DFT results

[GGA-PBE] Cu2ScGaO4 (P-3m1): static permittivity = 12
[PBE+D3(BJ)] ZrS2 (I41/amd): computed band gap = 0.2 eV; vs lab value: ZrS2 (1T, P-3m1): band gap 1.68 eV
[HSE06@PBE] SnGe2O6 (C222), at 5 GPa: computed band gap = 4.4 eV
[PET-OMat-S (machine-learned potential)] ordered Ge0.125Si0.875C (R3m), (0001) biaxial strain, ε = +1.6%: energy relative to the unstrained cell = 8.954 meV/atom, mean in-plane stress, positive in tension = 8.127 GPa
[GGA-PBEsol] LiBSe2 (Cm), at 20 GPa: volume = 14 Å³/atom
[GGA-PBE] NiAl2B6 (R-3m): lowest optical phonon at the zone centre (negative if imaginary) = -98.34 cm⁻¹
[MEAM (force field)] TiN, (001) biaxial strain, ε = +2.4%: volume = 10 Å³/atom; vs lab value: unstrained TiN (Fm-3m): volume 9.49 Å³/atom (diffraction)
[GGA-PBE] VW2N3 (R32), R32 configuration, 42% heteroatomic pairs (remark: doubtful: it includes the strain energy of another functional's geometry): energy of formation = -0.7 eV/atom
[HSE06 hybrid DFT] K2PdCl4 (P4/mmm): computed band gap = 3.1 eV; vs lab value: optical gap 1.83 eV (single crystal, 8 K, optical absorption)
[PET-MAD-S 1.6+D3(BJ) (machine-learned potential)] W2MoS6 (P3m1), (0001) biaxial strain, ε = +3% (remark: without LO-TO splitting): top optical phonon = 428 cm-1
[r2SCAN meta-GGA] Ru3Si (Fm-3m): density of states within about 0.2 eV of the Fermi level = 0.920 states/eV per atom, mean Fermi velocity = 2.685 10⁵ m/s, spin polarisation near the Fermi level = 28.62 %, largest spin moment on one atom = 1.708 μB
[GGA-PBEsol] ordered Si0.5Ge0.5 (P63/mmc), +2.4% uniaxial deformation along [11-20], cell otherwise fixed: lowest optical phonon at the zone centre (negative if imaginary) = 58.78 cm⁻¹
[DFT-LDA] rock-salt YSe: density of states at the Fermi level = 0.488 states/eV per atom, mean Fermi velocity = 8.578 10⁵ m/s
[PET-OMAD-S (machine-learned potential)] YSc4InN6 (C2/m): volume = 12 Å³/atom
[r2SCAN meta-GGA] Cr2MoCN2 (Amm2), at 6 GPa: density of states at the Fermi level = 0.550 states/eV per atom
[GGA-PBE] B2 RuNb (Pm-3m): volume = 16 Å³/atom; vs lab value: volume 16.14 Å³/atom (diffraction)